{"formula": "ordered Ca0.5Sr0.5TiO3", "sg": "Pmm2, no. 25", "xc": "r2SCANh", "theoretical smallest direct gap [eV]": 3.641}
{"formula": "rock salt strontium sulfide", "sg": "Fm-3m, no. 225", "xc": "DFT-PBE", "theoretical smallest direct gap [eV]": 2.972, "experiment": "smallest direct gap = 4.83 eV (NaCl structure, 2 K, at X)"}
{"formula": "GaBPAs", "sg": "R3m", "xc": "DFT (LDA)", "remark": "doubtful: the gap is so narrow that the bands may be crossed or inverted", "theoretical smallest direct gap [eV]": 0.384}
{"formula": "ordered Cd0.5Hg0.5BrI", "sg": "P-4m2, no. 115", "xc": "GW (G0W0@PBE)", "theoretical smallest direct gap [eV]": 2.380}
{"formula": "ordered Hf0.5Zr0.5O2", "sg": "Cmmm, no. 65", "xc": "GLLB-SC", "theoretical smallest direct gap [eV]": 6.715}
{"formula": "HfTi2O6", "sg": "I4/mmm, no. 139", "case": "fixed HfZr2O6 cell", "xc": "DFT-PBEsol", "theoretical smallest direct gap [eV]": 1.124}
{"formula": "ordered In0.5Ga1.5O3", "sg": "Cm, no. 8", "case": "(010)-plane biaxial strain: -0.5%", "xc": "DFT-PBEsol", "theoretical smallest direct gap [eV]": 1.834, "experiment": "In0.5Ga1.5O3 (alloy, monoclinic beta-Ga2O3 type (dominant), C2/m): band gap = 4.55 eV (film)"}
{"formula": "corundum-type gallium oxide", "case": "shear strain of +1.5% between the [0001] and [1-100] directions", "xc": "DFT-PBEsol", "theoretical smallest direct gap [eV]": 2.921, "experiment": "unstrained Ga2O3 (α (corundum), R-3c): smallest direct gap = 5.3 eV"}
{"formula": "ordered AlP0.6As0.4", "sg": "R3m, no. 160", "case": "fixed Ga5P3As2 cell", "xc": "revPBE+D3(BJ)", "theoretical smallest direct gap [eV]": 2.244}
{"formula": "Lu4Ti3O12", "sg": "R-3, no. 148", "xc": "DFT-HSE06", "theoretical smallest direct gap [eV]": 4.237}
{"formula": "CdZn2S3", "sg": "Imm2, no. 44", "xc": "GLLB-SC", "theoretical smallest direct gap [eV]": 2.860}
{"formula": "Ge8SSe4Te3", "sg": "Pm", "case": "+4.5% uniaxial strain along [010]", "xc": "HSE06@PBE", "theoretical smallest direct gap [eV]": 0.880}
{"formula": "ordered Sn0.25Ge0.25Si0.5O2", "sg": "C2, no. 5", "case": "(010)-plane biaxial strain: +2%", "xc": "PBE0@PBE", "theoretical smallest direct gap [eV]": 6.122}
{"formula": "CdCl2-type magnesium chloride", "case": "(0001)-plane biaxial strain: +1.2%", "xc": "HSE06@PBE", "theoretical smallest direct gap [eV]": 6.784, "experiment": "unstrained MgCl2 (R-3m): band gap = 7.5 eV (estimated from Cl K X-ray emission and absorption spectra)"}
{"formula": "BAlN2", "sg": "P-4m2", "xc": "DFT-HSE06", "theoretical smallest direct gap [eV]": 4.402}
{"formula": "indium monosulfide (InS)", "case": "nanosheet, fixed InSe cell", "xc": "HSE06@PBE", "theoretical smallest direct gap [eV]": 1.806}